First-principles data

r2SCAN meta-GGA predicts that AuScO2 (R-3m, no. 166) (remark: without LO-TO splitting) has a maximum zone-center phonon frequency (no LO-TO splitting) of 667 cm⁻¹.
As measured, Sr2Nb2O7 (Cmc21) has a volume of 13.58 Å³/atom (diffraction). r2SCAN meta-GGA predicts that Sr2Nb2O7 (C2/m) has a volume of 17.8 Å3/atom.